DFT results

Mn2YBaO5 [#123], +1.2% uniaxial strain along [001]
functional: BLYP
remark: not the ground state
electronic DOS in a window of about ±0.2 eV centered on the Fermi energy: 0.288 states/eV per atom
spin polarisation near the Fermi level: 16.00 %
maximum local spin moment: 3.592 μB
measured: unstrained Mn2YBaO5 (P4/nmm): ordered moment 3.91 μB (for Mn, powder neutron diffraction)

PtCd3Se3Te [P4/mmm]
functional: DFT (PBE)
remark: doubtful
electronic DOS in a window of about ±0.2 eV centered on the Fermi energy: 0.273 states/eV per atom

PtSe, isolated sheet, on the lattice of PtTe
functional: DFT (PBEsol)
electronic DOS in a window of about ±0.2 eV centered on the Fermi energy: 0.715 states/eV per atom

InLaSb [#109], at 1 GPa
functional: DFT (PBE)
electronic DOS in a window of about ±0.2 eV centered on the Fermi energy: 0.418 states/eV per atom

fcc Ir [Fm-3m]
functional: DFT (PBEsol)
electronic DOS in a window of about ±0.2 eV centered on the Fermi energy: 0.905 states/eV per atom
mean carrier speed at the Fermi energy: 7.938 10⁵ m/s
isotropic shear modulus μ (Hill approximation): 242.5 GPa
Hill-averaged Young's modulus: 603.0 GPa
elastic stiffness constant C11: 648.7 GPa
elastic stiffness constant C12: 262.4 GPa
measured: shear modulus 210 GPa (fcc, 293 K), Young's modulus 517 GPa, C11 580 GPa (single crystal, 300 K), C12 242 GPa (single crystal, 300 K)

NbTaB2 [#38]
functional: DFT (PBE)
electronic DOS in a window of about ±0.2 eV centered on the Fermi energy: 0.232 states/eV per atom

VHfSiGe [#25], at 10 GPa
functional: PW91
electronic DOS in a window of about ±0.2 eV centered on the Fermi energy: 0.482 states/eV per atom

WHfSi4 [#12]
functional: DFT-LDA
electronic DOS in a window of about ±0.2 eV centered on the Fermi energy: 0.276 states/eV per atom

Ta2CN [#187], +2.4% uniaxial strain along [0001], other dimensions held
functional: DFT (PBEsol)
electronic DOS in a window of about ±0.2 eV centered on the Fermi energy: 0.547 states/eV per atom
mean carrier speed at the Fermi energy: 3.744 10⁵ m/s

NbTaC2 [#166]
functional: DFT (PBEsol)
electronic DOS in a window of about ±0.2 eV centered on the Fermi energy: 0.340 states/eV per atom
mean carrier speed at the Fermi energy: 7.492 10⁵ m/s

EuCd2Ag3 [Cmmm]
functional: LDA (VWN)
remark: doubtful
electronic DOS in a window of about ±0.2 eV centered on the Fermi energy: 0.814 states/eV per atom
spin polarisation near the Fermi level: 44.37 %

Ge5Si2C [#156], +0.5% biaxial strain in the (0001) plane
functional: DFT-LDA
electronic DOS in a window of about ±0.2 eV centered on the Fermi energy: 0.081 states/eV per atom
energy difference ΔE with respect to the unstrained lattice: 0.510 meV/atom
avg. in-plane stress (+ = tension): 0.996 GPa

ScTaSb2Cl2 [P2/m], at 8 GPa
functional: revTPSS
electronic DOS in a window of about ±0.2 eV centered on the Fermi energy: 0.486 states/eV per atom

ReMo2S3Se3, isolated sheet
functional: PW91
electronic DOS in a window of about ±0.2 eV centered on the Fermi energy: 0.432 states/eV per atom

Ta4ZrC5 [#166], at 10 GPa
functional: DFT (PBE)
electronic DOS in a window of about ±0.2 eV centered on the Fermi energy: 0.272 states/eV per atom

Ta2NaKS6 [#123], at 4 GPa
functional: r2SCAN+D3(BJ)
remark: doubtful
electronic DOS in a window of about ±0.2 eV centered on the Fermi energy: 0.257 states/eV per atom

hcp Ru [P63/mmc]
functional: DFT (PBEsol)
electronic DOS in a window of about ±0.2 eV centered on the Fermi energy: 0.791 states/eV per atom
mean carrier speed at the Fermi energy: 6.625 10⁵ m/s
orientationally averaged unscreened plasma frequency: 8.878 eV
Drude plasma frequency for light polarized in the basal plane: 8.561 eV
bare c-axis plasma frequency ωp,c: 9.482 eV
ρ0λ averaged over transport directions: 4.612 10⁻¹⁶ Ω m²
measured: Ru (P63/mmc): product of resistivity and mean free path 5.06 10⁻¹⁶ Ω m² (film, by Fuchs' model, Fuchs-Sondheimer fit of resistivity against thickness)

ZrYS2 [#166], at 6 GPa
functional: WC
electronic DOS in a window of about ±0.2 eV centered on the Fermi energy: 0.452 states/eV per atom
mean carrier speed at the Fermi energy: 7.591 10⁵ m/s

TaZr2HfSi4 [#47]
functional: DFT (PBEsol)
electronic DOS in a window of about ±0.2 eV centered on the Fermi energy: 0.498 states/eV per atom

rock-salt LaSb [Fm-3m]
functional: r2SCAN meta-GGA
electronic DOS in a window of about ±0.2 eV centered on the Fermi energy: 0.090 states/eV per atom

PdCo3 [#123]
functional: DFT (PBEsol)
electronic DOS in a window of about ±0.2 eV centered on the Fermi energy: 1.140 states/eV per atom
mean carrier speed at the Fermi energy: 3.101 10⁵ m/s
spin polarisation near the Fermi level: -71.83 %
maximum local spin moment: 1.728 μB
orientationally averaged unscreened plasma frequency: 6.560 eV
Drude plasma frequency for light polarized in the basal plane: 6.835 eV

Au3Cd3AlAs [Pmm2], on the lattice of Pt3Cd3AlAs
functional: DFT (PBEsol)
electronic DOS in a window of about ±0.2 eV centered on the Fermi energy: 0.280 states/eV per atom

Ag2PdGe [P3m1], at 5 GPa
functional: r2SCAN meta-GGA
remark: doubtful: the k-mesh, or the interpolation on it, may be too coarse
electronic DOS in a window of about ±0.2 eV centered on the Fermi energy: 0.326 states/eV per atom
mean carrier speed at the Fermi energy: 7.242 10⁵ m/s

ZnNa2Ge [#63], +1.2% shear strain between [010] and [100]
functional: WC
remark: doubtful
electronic DOS in a window of about ±0.2 eV centered on the Fermi energy: 0.087 states/eV per atom